1. NiAs-type MgSe (P63/mmc): vdW-DF-C09 cell volume per atom 20.7 A^3/atom
2. C3Ca3Se (No. 65): GGA-PBEsol polycrystalline transverse sound velocity 3.070 km/s, elastic Debye temperature θD 373.0 K
3. LiO2Y (No. 166): DD-RSH-CAM theoretical electronic band gap 6.49 eV
4. CaCu2Sn2 (No. 12), -1% uniaxial strain parallel to [001]: MACE-MPA-0 (machine-learned potential) wavenumber of the lowest-lying optical phonon at the Brillouin zone centre (negative if imaginary) 80.20 cm-1
5. beta-germanium nitride (No. 176), at 5 GPa: LDA mean electronic dielectric constant ε∞ 4.886, directionally averaged long-wavelength refractive index 2.211, birefringence n∥ − n⊥ relative to the optic axis 0.029 [measured: Ge3N4 (Fd-3m) at ambient pressure: refractive index 2.4 (Brillouin scattering combined with laser ultrasonics)]
6. infinite-layer CuO2Sr (No. 123): optPBE-vdW E_f -1.95 eV/atom
7. indium antimonide (No. 87), with the lattice vectors of InBi: GGA-PBEsol nearest-neighbor distance averaged over all atoms 3.082 Å, average of the 8 shortest interatomic distances from the Sb site 3.333 Å
8. Mo2N4TaW (No. 164), at 6 GPa: vdW-DF2 density of states within about 0.2 eV of the Fermi energy 0.336 states/eV per atom
9. In2Ni4PSbTi4 (No. 82): PET-OMat-S+D3(BJ) (machine-learned potential) (remark: without LO-TO splitting) highest optical phonon frequency at Γ 318 cm-1
10. barium oxide (No. 136): DD-RSH-CAM+SOC theoretical direct gap Eg,dir 4.740 eV [measured: BaO (NaCl type, Fm-3m): smallest direct gap 3.98 eV (single crystal, 2 K, direct gap at X point)]
11. AlAsNTl (No. 160): HSE E_f 0.05 eV/atom
12. C2Lu4SSe (No. 187): GGA-PBEsol wavenumber of the lowest-lying optical phonon at the Brillouin zone centre (negative if imaginary) 52.67 cm-1
13. GaTiZr2 (No. 123), with the lattice vectors of Zr2TiSn: r2SCAN+D3(BJ)-ATM (remark: doubtful) mean Fermi speed 2.451 10⁵ m/s
14. PtTiZr2 (No. 40): PET-OMAD-S (machine-learned potential) E_f -0.59 eV/atom
15. Cr2Tl (No. 139): PET-OMat-S (machine-learned potential) E_f 0.55 eV/atom
16. Ba2BiNbO6 (No. 12): MACE-MPA-0 (machine-learned potential) Voigt–Reuss–Hill shear modulus 29.57 GPa, polycrystalline Young's modulus (Hill) 82.26 GPa, isotropic Poisson ratio (VRH) 0.391, longitudinal sound speed in the polycrystalline material 4.928 km/s, polycrystalline transverse sound velocity 2.085 km/s, elastic Debye temperature θD 276.1 K
17. MoNi2 (No. 227), with the lattice vectors of NbNi2: HSEsol (remark: doubtful; without LO-TO splitting) highest optical phonon frequency at Γ 425 cm-1
18. Lu4S3Te3 (No. 6): LDA (remark: doubtful: it includes the strain energy of another functional's geometry) mixing energy relative to Lu2Te3 and Lu2S3 in the P21/m structure 27.45 meV per atom
19. AlNbO4 (P2/c): HISS Voigt–Reuss–Hill shear modulus 107.2 GPa, polycrystalline Young's modulus (Hill) 279.6 GPa, largest normal-mode wavenumber at the simulation cell's Brillouin-zone center 887.9 cm-1, isotropic Poisson ratio (VRH) 0.304, longitudinal sound speed in the polycrystalline material 8.581 km/s, polycrystalline transverse sound velocity 4.556 km/s
20. Ga6InP7 (No. 160): DSH+SOC theoretical electronic band gap 2.02 eV
21. Al3PdRh2Zr3 (No. 189): SevenNet-l3i5 (machine-learned potential) wavenumber of the lowest-lying optical phonon at the Brillouin zone centre (negative if imaginary) 82.57 cm-1
22. fluorite-type CoSi2 (Fm-3m): HLE17 density of states within about 0.2 eV of the Fermi energy 0.338 states/eV per atom, mean Fermi speed 7.817 10⁵ m/s
23. Cl6PdS2 (No. 2), at 4 GPa: HSE12 theoretical electronic band gap 3.08 eV
24. LaNiCuGa (R3m): SG4 density of states within about 0.2 eV of the Fermi energy 0.718 states/eV per atom, mean Fermi speed 3.868 10⁵ m/s